Simulation summary

Within DFT (r2SCAN), hexagonal CuZn3 in #194 is found to have a crystal density of 8.22 g/cc, a formation energy with respect to competing phases of 0 meV atom⁻¹, an E_coh of 2.17 eV per atom and a DOS at the Fermi level of 0.20 per eV per atom. Within DFT (r2SCAN), monoclinic Mg2MnWO6 in #14 is found to have a formation enthalpy of -2.50 eV per atom. Within r2SCAN+rVV10, triclinic Bi24OsAs7S48 in #1 is found to have an average volume per atom of 25.5 A^3/atom. The (102) surface of Ni2Be in I4/mmm was studied in DFT (r2SCAN), where its WF equals 4.83 eV. Within DFT (r2SCAN), monoclinic CdZn2Te3 in #9 is found to have a magnetization M of 0.00 μB per atom. Within DFT (PBEsol), the (01-15) surface of In2Ti5N3 in R-3m is found to have a surface energy γ of 1.73 J/m^2. Within the study of doping limits (r2SCAN, against HSE06's band edges), Ag2MgGeS4 in I-4 is found to have an n-type dopability limit below the conduction-band minimum (CBM) of 0.86 eV and a p-type pinning level E_pin − E_VBM of 0.49 eV. Within DFT (r2SCAN), a (201)-oriented surface of monoclinic ordered CdGeAs1.5P0.5 in #5 is found to have a surface energy γ of 0.65 J/m^2. tetragonal LiPdSn4 in #140 was studied in r2SCAN+rVV10, where its formation enthalpy equals -0.27 eV per atom. Within r2SCAN+U, tetragonal KAgO in #139 is found to have a crystal density of 4.11 g/cc. As measured, KAgO (tetragonal, I-4) has a density of 4.04 g/cm³ (X-ray density). Within DFT (r2SCAN), the (211) surface of SrCaAl4O8 in Imm2 is found to have a surface energy γ of 1.57 J/m^2. Within r2SCAN+rVV10, tetragonal TlGaSe2 in #140 is found to have an average volume per atom of 25.8 A^3/atom. Measurements on TlGaSe2 (I4/mcm) find a volume of 26.01 Å³/atom (diffraction). Within DFT (r2SCAN), P at an interstitial site in D8m V5Si3 is found to have a P binding energy (one added atom) of -1.60 eV, a relaxation volume Ω_rel of an interstitial phosphorus atom of 14.9 Å³ and a net spin moment change of the simulation cell after inserting one phosphorus atom of 0.00 Bohr magnetons. Within DFT (r2SCAN), triclinic Ba24TiMo7O48 in #1 (remark: the magnetic order is undecided) is found to have a magnetization M of 0.03 μB per atom. Within hybrid DFT (HSE06), cubic RhAsS in #198 is found to have a calculated min. direct gap of 2.26 eV and a calculated band-gap energy (incl. SOC) of 1.88 eV. Experimentally, RhAsS (phase not stated) has a band gap of 1.2 eV. A neutral Pd vacancy defect in cubic SrPdSi in #198 (Pd-rich) was studied in DFT (r2SCAN), where its defect formation energy equals 2.66 eV. Within r2SCAN+U+rVV10, Ni4Nb2O9 in Pbcn is found to have a highest magnetic moment on any atom of 1.67 Bohr magnetons, a net magnetization of 0.00 T and an energy of the lowest non-ferromagnetic order relative to the ferromagnetic state of -16 meV per magnetic atom. Within DFT (r2SCAN), the (121) surface of CaRuO3 in Pnma is found to have a r2SCAN molecular adsorption energy of H2 of -0.38 eV. Within DFT (r2SCAN), cubic Mn3InC in #221 is found to have a crystal density of 7.10 g/cc, a formation energy with respect to competing phases of -43 meV atom⁻¹, an E_coh of 4.05 eV per atom and a DOS at the Fermi level of 0.47 per eV per atom. Within r2SCAN+rVV10, AgI in F-43m is found to have a shallow-donor binding energy in the hydrogenic effective-mass approximation of 72.8 meV, a hydrogenic donor radius of 15.7 angstrom and a static permittivity ε_s in the screened Coulomb potential of a point charge of 6.4. Within G₀W₀@r2SCAN (with r2SCAN's spin-orbit coupling added), Ag2HgGeTe2S2 in C2 is found to have a calculated lowest direct G₀W₀ quasiparticle gap including SOC of 0.74 eV and a lowest direct bandgap relative to the fundamental bandgap (one-shot GW with spin-orbit interaction) of 0.00 eV. Within the study of a defect (r2SCAN, against HSE06's band edges), vanadium replacing Ti in Ruddlesden–Popper Sr3Ti2O7 is found to have a mid-gap defect formation energy in the most favourable chemical-potential limit of -0.55 eV. A dilute C impurity in orthorhombic Ti2PtN in #63 was studied in DFT (r2SCAN), where its heat of solution of carbon on the nitrogen sublattice equals -0.95 eV, its N-site substitutional solution enthalpy of C at solute saturation equals 0.32 eV and its misfit volume of substitutional carbon on the nitrogen sublattice equals 1.8 Å³. A (010)-oriented surface of monoclinic Mg3Te2Se in #9 was studied in DFT (r2SCAN), where its depth of the conduction band minimum below the vacuum level in semilocal DFT equals 3.21 eV and its ionization potential (semilocal DFT) equals 6.16 eV. Within DD-RSH-CAM, tetragonal VBO4 in #82 is found to have a calculated smallest vertical gap relative to the band gap E_g, both from DD-RSH-CAM of 0.00 eV. Within DD-r2SCANH with spin-orbit coupling, orthorhombic La2TiO5 is found to have a DD-r²SCANH direct–fundamental gap difference E_g,dir − E_g of 0.14 eV. Fe2Ga3 in P-3m1 was studied in revTPSS, where its crystal density equals 7.54 g/cc and its DOS at the Fermi level equals 0.41 per eV per atom. Within DFT (r2SCAN), the (021) surface of Sm2Ta3O8S2 in Pbam is found to have a surface energy γ of 1.06 J/m^2. Within DFT (r2SCAN), a (121)-oriented surface of orthorhombic Y3Pt2Ga9 in #71 (remark: perhaps lowered by a distortion) is found to have a surface energy γ of 1.21 J/m^2. Within the study of adsorption in HSE06+D4 (starting from r2SCAN+rVV10's structures), a (11-20)-oriented surface of rhombohedral ordered Hg0.8Cd0.2Te0.2Se0.8 in #160 (slab: large) is found to have a HSE06-D4 adsorption energy of CO of -0.31 eV. cubic Mg6TiO8 in #225 was studied in r2SCAN+U, where its modulus of elasticity in shear equals 109 GPa and its Young's modulus equals 262 GPa. The (112) surface of La2In3Sn3 in P4mm was studied in DFT (r2SCAN), where its surface energy γ equals 0.63 J/m^2.